First-principles data

AgNCO (No. 11), -1.5% [100] uniaxial strain / r²SCAN+D3(BJ) / unit-cell parameter a: 3.244 angstrom / lattice parameter b: 6.183 angstrom / cell length c: 5.623 angstrom / mass density: 4.418 g cm⁻³ / avg. NN distance r_NN: 1.422 angstrom / shortest Ag–neighbor distance in the first coordination shell: 2.115 angstrom [measured: AgNCO (P21/m): a = 5.474, b = 6.378, c = 3.417 Å (neutron powder diffraction, on the paper's own axes); unstrained AgNCO (P21/m): density 4 g/cm³ (cyanate)]
In5AlAs3Bi3 (P3m1), -2% uniaxial strain along [11-20] / r2SCAN meta-GGA / unit-cell parameter a: 4.505 angstrom / mass density: 6.280 g cm⁻³ / avg. NN distance r_NN: 2.666 angstrom / shortest In–neighbor distance in the first coordination shell: 2.641 angstrom / largest In–ligand distance in the first coordination shell: 2.918 angstrom / average strain perpendicular to the loading direction: 0.593 %
As4SiS8 (No. 216), 1 GPa / r2SCAN meta-GGA / unit-cell parameter a: 10.42 angstrom / mass density: 3.430 g cm⁻³ / avg. NN distance r_NN: 2.306 angstrom / shortest S–neighbor distance in the first coordination shell: 2.128 angstrom / largest S–ligand distance in the first coordination shell: 2.417 angstrom / relative volume change: -2.099 %
Lu2BiAsO8 (No. 5), ε_biax = +1.2% in the (001) plane / r2SCAN meta-GGA / unit-cell parameter a: 7.291 angstrom / lattice parameter b: 11.17 angstrom
LaAu2Zn2 (No. 139), +1% [001] uniaxial strain / r2SCAN meta-GGA / unit-cell parameter a: 4.162 angstrom / cell length c: 12.05 angstrom / mass density: 10.56 g cm⁻³ / avg. NN distance r_NN: 2.755 angstrom / shortest La–neighbor distance in the first coordination shell: 3.263 angstrom / largest La–ligand distance in the first coordination shell: 3.263 angstrom
Ge2STe (No. 160), 4 GPa / r²SCAN+rVV10 / unit-cell parameter a: 3.923 angstrom / cell length c: 19.61 angstrom / mass density: 5.811 g cm⁻³ / avg. NN distance r_NN: 2.656 angstrom / shortest Te–neighbor distance in the first coordination shell: 2.759 angstrom / largest Te–ligand distance in the first coordination shell: 2.759 angstrom
CrGaV2O8 (No. 12) / HSE06 hybrid DFT / unit-cell parameter a: 8.243 angstrom / lattice parameter b: 5.543 angstrom / cell length c: 6.062 angstrom / mass density: 4.216 g cm⁻³ / avg. NN distance r_NN: 1.737 angstrom / cell angle beta (conventional cell): 90.02 deg
YScSe2 (No. 166) / DFT (PBEsol) / unit-cell parameter a: 3.918 angstrom / cell length c: 19.24 angstrom / mass density: 5.684 g cm⁻³ / avg. NN distance r_NN: 2.743 angstrom